Computed values

Calculations on a two-dimensional (2D) nanosheet of ZnAl2Se4 with SCAN yield a theoretical smallest direct gap of 1.793 eV.
Calculations on ordered CdSe0.75Te0.25 (space group P3m1, #156) with SevenNet-0+D3(BJ) (machine-learned potential) yield a formation energy of -0.51 eV per atom.
With r²SCAN, we obtain for CaCuP (space group P63/mmc) (+1.5% uniaxial strain along [0001]) a volume of 18.5 Å³ per atom.
Experimentally, SrZrO3 (Pnma) has a bulk modulus of 157 GPa (powder, quoted from McKnight et al. and Knight and Bull). With rigid-ion Morse (force field), we obtain for cubic perovskite SrZrO3 a bulk modulus of 182 GPa.
With vdW-DF-cx, we obtain for IrRh (space group P-3m1, #164) a density of states within about 0.2 eV of the Fermi level of 1.433 states/eV per atom.
Calculations on Al3N2P (space group P3m1, #156) with PBE yield an elastic Debye temperature of 641.6 K.
With LDA, we obtain for SnZn3O4 (space group C2/m, #12) (remark: without LO-TO splitting) a highest zone-center phonon frequency of 495 cm⁻¹.
Calculations on ordered Mg0.5Zn0.5O (space group R-3m, #166) with rigid-ion Morse (force field) yield an elastic Debye temperature of 696.6 K.
With PBEsol, we obtain for HfMoN2 (space group P-6m2) a density of states within about 0.2 eV of the Fermi level of 0.289 states/eV per atom and a mean Fermi velocity of 2.417 10⁵ m/s.
With PET-OMat-S (machine-learned potential), we obtain for ordered GaP0.6Sb0.4 (space group R3m, #160) a volume of 24.4 Å³ per atom.
Calculations on CdInAlO4 (space group R3m, #160) (-0.8% (11-20) biaxial strain) with MACE-MPA-0+D3(BJ) (machine-learned potential) yield an energy relative to the unstrained cell of 1.174 meV/atom and a mean in-plane stress, positive in tension of -1.888 GPa.
Calculations on HfGeO4 (space group P-421m) with SevenNet-0 (machine-learned potential) yield an elastic constant C44 of 96.14 GPa, a Poisson's ratio (Hill average) of 0.283, a longitudinal speed of sound in a polycrystal of 6.531 km/s, a transverse speed of sound in a polycrystal of 3.593 km/s and an elastic Debye temperature of 532.3 K.
With LDA, we obtain for Y3InN4 (space group Pm-3m, #221) a shear modulus (Hill average) of 121.1 GPa, a Young's modulus (Hill average) of 296.4 GPa, an elastic constant C11 of 347.3 GPa, an elastic constant C12 of 94.80 GPa and an elastic constant C44 of 117.7 GPa.
With r²SCAN, we obtain for ThCN (space group C2/m) (+2% biaxial strain in the (100) plane, other dimensions held) a mean distance to the nearest neighbour of 1.994 Å, a shortest distance from C to its first shell of neighbours of 1.255 Å and a longest distance from C to its first shell of neighbours of 1.255 Å.
Calculations on ordered Ta0.5Nb0.5C (space group P3m1, #156) with AM05 yield a density of states within about 0.4 eV of the Fermi level of 0.326 states/eV per atom.
With PET-OMat-S (machine-learned potential), we obtain for PbSiC2 (space group P3m1, #156) (-1% (10-10) biaxial strain) a volume of 14.2 Å³ per atom.